- LiRh3 in Imm2: r2SCAN ρ_calc 9.91 g/cc, decomposition energy (negative if stable) -35 meV atom⁻¹, cohesive energy Ec 4.61 eV/atom, total density of states (TDOS) at EF 0.80 per eV per atom
- Cd4Zn11CrSe16 in I222: r2SCAN ρ_calc 5.32 g/cc, decomposition energy (negative if stable) 37 meV atom⁻¹, cohesive energy Ec 2.79 eV/atom
- BaPt(11-24) surface in P63/mmc: r2SCAN+rVV10 surface formation energy 0.86 J m⁻²
- beta-Nb2N in P-31m: the RPA on formation and cohesion (on r2SCAN's orbitals) E_f (RPA) -0.98 eV/atom, atomisation energy per atom within the random phase approximation (RPA) 7.22 eV/atom; vs lab value: formation enthalpy -255.6 kJ/mol (298.15 K, combustion bomb calorimetry)
- Sb4Te3Se3 in Cm: HSE06 theoretical min. direct gap 0.35 eV, theoretical SOC-corrected band gap 0.10 eV; vs lab value: Sb2Se1.5Te1.5 (alloy): optical gap 0.09 eV (optical properties)
- ScTi4N5(010) surface in Immm: r2SCAN (remark: on (010), N next to Ti, H to N and Ti) r2SCAN NH3* dissociation barrier 0.85 eV, r2SCAN NH3(g) dissociative chemisorption barrier 0.13 eV, ETS for NH3 dissociation in r2SCAN 0.133 eV
- Cu17Ag23 in P1: RPBE CO adsorption energy (RPBE) -0.66 eV, DFT-RPBE adsorption energy of CO relative to that of COOH -0.24 eV
- T′-lanthanum copper oxide: r2SCAN cell volume per atom 14.5 Å3/atom; vs lab value: La2CuO4 (Cmce): volume 13.63 Å³/atom (diffraction)
- Zr2Co2Ga in P4/mbm: r2SCAN max. atomic moment 1.27 μB, net magnetization 0.00 T, absolute DOS spin polarization at EF 0.00 %, E(lowest non-FM order) − E(FM) -29 meV per magnetic atom
- DyAl2Si2 in P-3m1: r2SCAN ρ_calc 4.55 g/cc, decomposition energy (negative if stable) -6 meV atom⁻¹, total density of states (TDOS) at EF 0.30 per eV per atom
- Zr8Si in I4/mmm: r2SCAN ΔHf -0.14 eV/atom
- lithium orthogermanate in Cmcm: HSE06 ΔHf -2.06 eV/atom
- Ba2U2O7(100) surface in Imma: r2SCAN (remark: may be polar) surface formation energy 1.04 J m⁻²
- Cu3VSe2S2 in Cmm2: r2SCAN cell volume per atom 20.6 Å3/atom
- Y2CdIn in Fm-3m: r2SCAN bulk modulus K 63 GPa
- GaB15Se16 in Cm: r2SCAN+D4 cell volume per atom 16.8 Å3/atom
- α-scandium oxide hydroxide: r2SCAN+rVV10 bulk modulus K 113 GPa; vs lab value: bulk modulus 101 GPa (powder, in situ X-ray diffraction to 4.12 GPa)
- MgHgZn2Se4 in I-42m: HSEsol theoretical min. direct gap 1.89 eV, theoretical SOC-corrected band gap 1.76 eV, ρ_calc 5.67 g/cc, decomposition energy (negative if stable) 22 meV atom⁻¹
- Sc5HfN5 in Cm: r2SCAN bulk modulus K 185 GPa
- YTiNbO6 in P21/c: r2SCAN ρ_calc 5.12 g/cc, decomposition energy (negative if stable) 7 meV atom⁻¹, cohesive energy Ec 7.00 eV/atom
- TaNb2C2(103) surface in Immm, slab: large: RPBE OH adsorption energy (RPBE) -1.022 eV
- Mg16Hf7ZrO32(10-1) surface in C2/m: r2SCAN surface formation energy 1.03 J m⁻²
- Ba3Sc4O9 in R-3m, site: Ba2: PBEsol ΔSCF, scaled to measurement estimated lowest 4f→5d absorption energy of Ce³⁺ 2.92 eV
- Li3Ag3Sn in P63/m: r2SCAN+rVV10 bulk modulus K 54 GPa
- orthorhombic perovskite lanthanum yttriate: HSE06 theoretical min. direct gap 6.36 eV, theoretical SOC-corrected band gap 6.34 eV, ρ_calc 6.04 g/cc, decomposition energy (negative if stable) 31 meV atom⁻¹
- InGa7O12 in P-1: HSE06 theoretical SOC-corrected band gap 3.94 eV
- Al2(CN2)3 in R-3c: DD-RSH-CAM theoretical bandgap energy 5.54 eV
- AgTaWO6(110) surface in Ima2: band alignment in G0W0 (on r2SCAN's bands) (remark: a learned potential puts a cut that couldn't be used 0.76 J/m² lower; the crystal distorts in a learned potential) ionization energy (G0W0) 5.71 eV, G0W0 electron affinity of the most stable surface 1.60 eV
- Hf27Zr26MoN54 in P-1: r2SCAN cell volume per atom 11.8 Å3/atom
- Ba2O(OH)2 in C2/m: r2SCAN ΔHf -2.15 eV/atom
- In2SnTe(110) surface in I-42d: r2SCAN ionization potential 4.65 eV
- Ga3SiCN3 in Pm, V(N) defect: the study of a defect (r2SCAN, against HSE06's band edges) defect formation energy at mid-gap under the most favorable growth conditions 1.88 eV